PET-OMAD-S (machine-learned potential) predicts that Li₂CuS₂ in P4̄m2 (P4̄m2-type order, 33% pairs of dissimilar atoms) has a relative energy taking the P4̄m2 atomic ordering with 67% unlike-species pairs as zero of 73.34 meV per atom.

PBE predicts that In3AlO6 in R3 (remark: doubtful: it includes the strain energy of another functional's geometry) has a formation enthalpy of -1.78 eV per atom.

r²SCAN predicts that Lu₃InN₄ in I4/mmm has a K0 of 184 GPa.

SevenNet-l3i5 (machine-learned potential) predicts that Y₃Sc₂InN₆ in Cm has an isotropic shear modulus μ (Hill approximation) of 98.72 GPa and a Hill Young's modulus EH of 246.7 GPa.

PET-MAD-S 1.6 (machine-learned potential) gives In5PBiSb3 in R3m a single-crystal elastic constant C44 of 19.17 GPa.

PBEsol predicts that ordered Mn₃Si₀.₅Sn₀.₅C in P4/mmm ((001)-plane biaxial strain: +1.2%) has a mean atomic volume of 11.0 Å³ per atom.

MACE-MPA-0 (machine-learned potential) predicts that TiTaRu2 in P4/mmm has a mean atomic volume of 15.2 Å³ per atom.

PBE+D3 gives antifluorite Li2S in Fm-3m (remark: without LO-TO splitting) an ω_max(Γ) of 414 cm⁻¹. Measurements on Li2S (Fm-3m) find a highest zone-centre phonon of 373 cm⁻¹ (powder, Raman spectroscopy).

PBE gives Co₂V₄Si₅ in Ibam a magnetic moment of 0.07 μB per atom.

HSE06@PBE predicts that TlCaBr₃ in Pm3̄m (with the lattice vectors of CsCaBr₃) has a theoretical lowest direct bandgap of 4.705 eV.

HSE06@PBE predicts that Li₂O in Fm3̄m (pressure: 6 GPa) has a theoretical band gap Eg of 6.81 eV. Experimentally, Li2O (Fm-3m) at ambient pressure has a band gap of 8.0 eV.

PBEsol gives Au₂O in Pn3̄m a mean atomic volume of 17.2 Å³ per atom.